Calculated properties

When SrSiTaVO$_8$ in P3 is calculated with HSE (remark: doubtful), the hole effective mass m$_h$* harmonically averaged over directions is 1.923 m₀.
When Co$_3$Cu$_7$ in Cm is calculated with SevenNet-l3i5 (machine-learned potential), the lowest q = 0 optical phonon frequency ν$_{opt}$ (minus sign if imaginary) is 92.78 cm⁻¹.
When 5H-BaCrO$_3$ is calculated with GGA-PBEsol (remark: not the ground state), the formation energy per atom is -2.44 eV/atom.
When La$_2$Ag$_3$Au in Pmm2 is calculated with r2SCAN+rVV10, the average volume per atom is 24.0 Å³/atom.
We ran LDA on Hf$_4$FeZn$_3$ in P4/mmm (non-spin-polarized) and found that its density of states within about 0.4 eV of the Fermi energy is 0.619 states/eV per atom.
We ran rev-vdW-DF2 on Sr$_2$MgCl$_6$ in C2/m and found that its bulk modulus is 29 GPa.
When Mn$_4$Fe$_3$Ni in I4/mmm is calculated with rVV10, the lowest q = 0 optical phonon frequency ν$_{opt}$ (minus sign if imaginary) is 188.0 cm⁻¹.
We ran PBEsol+DMFT on WCrNi$_6$ in Pmm2 (uniaxial [010] strain of -1%) and found that its largest long-lived d-shell local moment in the paramagnetic state is 1.667 μB, its largest instantaneous d-shell moment m$_{inst}$ is 2.627 μB and its m*/m$_{band}$ is 2.043.
When ordered CaSn$_2$Se$_{1.5}$S$_{1.5}$ in P2/m is calculated with GGA-PBEsol (remark: doubtful: the gap is so narrow that the bands may be inverted), the electron effective mass m* is 0.16 m₀.
When CdAuSb in P6$_3$mc (fixed MgAuSb cell) is calculated with OFR2, the density of states within about 0.2 eV of the Fermi energy is 0.322 states/eV per atom.
When monoclinic copper mercury scandium sulfide (Cu₂HgSc₂S₅) in #8 is calculated with HSE, the computed direct gap E$_g$,dir is 2.095 eV.
We ran GGA-PBEsol on Ga$_4$Y$_3$N$_7$ in R3m and found that its formation energy per atom is -0.75 eV/atom.
When Na$_2$MnSnO$_4$ in P2/m ((100)-layered antiferromagnetic order) is calculated with HSE, the computed band gap is 1.72 eV.
When TaNb3Co4P4 in Pm is calculated with r²SCAN, the density of states within about 0.4 eV of the Fermi energy is 0.672 states/eV per atom.
We ran LDA on Ti2Sn in P63/mmc (-1.2% biaxial strain in the (10-10) plane) and found that its average volume per atom is 16.9 Å³/atom. In the lab, unstrained Ti2Sn (P63/mmc) shows a volume of 17.81 Å³/atom (diffraction).
We ran r²SCAN on Sc$_4$Ni$_3$In in R-3m (fixed Sc$_4$Pd$_3$In cell) and found that its bulk modulus is 66 GPa.
We ran GGA-PBEsol on TbPtC$_2$ in Amm2 (+2% [100] uniaxial strain, lateral dimensions fixed) and found that its density of states within about 0.2 eV of the Fermi energy is 1.931 states/eV per atom, its Fermi velocity averaged over the Fermi surface is 0.671 10⁵ m/s, its spin polarization P close to the Fermi level is -89.79 %, its highest spin moment of any atom is 5.739 μB, its energy difference ΔE with respect to the unstrained lattice is 2.885 meV per atom and its uniaxial stress (tension positive) is 3.181 GPa.
When CrO$_3$ in Pm-3m is calculated with LDA+SOC (remark: not the ground state), the computed band gap is 0.00 eV. Experimentally, CrO3 (Ama2) has an optical gap of 2.0 eV (crystalline).
When La$_2$NiAs in Pnma is calculated with GGA-PBEsol, the Debye temperature Θ$_D$ from the average sound velocity is 240.4 K.
We ran BEEF-vdW on In4SnTe4 in Pa-3 and found that its electron effective mass m* is 0.07 m₀.
When UBi in Fm-3m is calculated with GGA-PBEsol, the magnetic moment is 1.39 Bohr magnetons per atom.
We ran WC on TcAuF$_6$ in R-3 (remark: doubtful: the average over energy may be far from the value at the Fermi level itself, and can even change the other way) and found that its density of states within about 0.2 eV of the Fermi energy is 1.452 states/eV per atom.
When triclinic Sr$_2$MgMoO$_6$ is calculated with GGA-PBEsol (remark: doubtful), the median photon energy of the optical transitions is 7.462 eV.
We ran GGA-PBEsol on Cs$_2$MnCl$_5$Br in I4mm (parallel spin alignment) and found that its unit cell dimension a is 7.269 Å, its unit-cell edge length c is 10.02 Å, its ρ is 3.625 g cm⁻³ and its average nearest-neighbor distance is 2.579 Å.
We ran MEAM (force field) on Fe$_7$Pt in Cmmm (remark: doubtful: it relaxed to a cell whose proportions differ from the given one's by over 8%) and found that its average volume per atom is 12.3 Å³/atom.
When Rb$_2$SnBrI$_3$ in I4mm (fixed Cs$_2$SnBrI$_3$ cell) is calculated with HSE, the average nearest-neighbor distance is 3.221 Å and the avg. 1NN shell distance (Rb site) is 4.086 Å.
We ran MACE-MPA-0 (machine-learned potential) on VHg in Pm-3m (remark: not the ground state) and found that its bulk modulus is 86 GPa.
When AuZn$_5$ in Cmmm is calculated with OFR2, the formation energy per atom is -0.06 eV/atom.
We ran vdW-DF3-opt1 on Hf2RuGe in P21/m and found that its density of states within about 0.2 eV of the Fermi energy is 0.407 states/eV per atom.
We ran HSE on FeS$_6$F$_2$ in P-1 ((100)-layered antiferromagnetic order) and found that its highest spin moment of any atom is 3.664 μB.
When KLi2AcBi2 in P-3m1 is calculated with r²SCAN, the hole effective mass m$_h$* harmonically averaged over directions is 0.234 m₀.
When Ag$_4$Ni$_5$ in I4/mmm is calculated with MACE-MPA-0 (machine-learned potential), the average volume per atom is 14.1 Å³/atom.